Within GGA-PBEsol, Cu₂Sc₂Ba₃O₅S₂ (space group I4/mmm, #139) ([001] axis strained uniaxially by -1.5%) is found to have a volume of 16.0 Å³ per atom.
HgCd₂Be₂Te₅ (space group R3m, #160) was studied in GGA-PBEsol, where its volume equals 29.2 Å³ per atom.
Experimentally, AlAgO2 (P63/mmc) has a volume of 11.09 Å³/atom (diffraction). Within GGA-PBEsol, delafossite AlAgO₂ (space group R3̄m, #166) is found to have a volume of 11.0 Å³ per atom.
VY₂AsO₈ (space group I4̄m2, #119) was studied in r²SCAN, where its volume equals 13.2 Å³ per atom.
Sn₂MnCr₃ (space group P4mm, #99) was studied in rSCAN, where its volume equals 14.0 Å³ per atom.
Within BEEF-vdW, TiSn₂S₃Se₃ (space group P3m1, #156) (at 2 GPa) is found to have a volume of 23.3 Å³ per atom.
TaAu3 (space group P-6m2) was studied in r²SCAN, where its volume equals 17.6 Å³ per atom.
ZnCdMg (space group Imma, #74) was studied in WC, where its volume equals 18.3 Å³ per atom.
ScLuSe₂ (space group R3̄m, #166) was studied in MS-B86bl, where its volume equals 21.5 Å³ per atom.
Within MACE-MPA-0 (machine-learned potential), GaZr₅ (space group P4/mmm, #123) is found to have a volume of 21.9 Å³ per atom.
HgLaRbBr₆ (space group P312, #149) (at 1 GPa) was studied in HSEsol, where its volume equals 36.0 Å³ per atom.
Within GAM, Pd₂Fe₄Nb₅Ti (space group I4/mmm, #139) is found to have a volume of 14.8 Å³ per atom.
Tl₂SrO₂ (space group R3̄m, #166) was studied in LDA, where its volume equals 19.2 Å³ per atom.
Within LDA, AuIrY₂C (space group P4/mmm, #123) is found to have a volume of 18.3 Å³ per atom.
SnIn₂Te₂S₃ (space group P1, #1) was studied in GGA-PBEsol, where its volume equals 33.9 Å³ per atom.
Within GFN1-xTB (tight binding), ordered Ge₀.₇₅Sn₀.₂₅ (space group C2/m, #12) is found to have a volume of 26.1 Å³ per atom.
Within GGA-PBEsol, Hf3Mo2Pd (space group P4/mmm) is found to have a volume of 17.7 Å³ per atom.
Within r²SCAN, SnNBr (space group P4/nmm) is found to have a volume of 21.1 Å³ per atom.
Within rVV10, ordered In₀.₅Ga₀.₅S (space group R3m, #160) ([0001] axis strained uniaxially by +0.5%) is found to have a volume of 24.8 Å³ per atom.
Ti2InO (space group P63/mmc) was studied in r²SCAN, where its volume equals 14.2 Å³ per atom.
CaHfO3 (space group Cmcm) was studied in mBEEF, where its volume equals 12.5 Å³ per atom.
Pt₉Mn₂Hf (space group P3̄m1, #164) was studied in GGA-PBEsol, where its volume equals 15.0 Å³ per atom.
Within HSE12, Mg₅CaAs₄ (space group P3̄m1, #164) (-1.5% (101̄0) biaxial strain) is found to have a volume of 21.8 Å³ per atom.
PtCs₂H₄ (space group I4/mmm, #139) was studied in LDA, where its volume equals 21.8 Å³ per atom.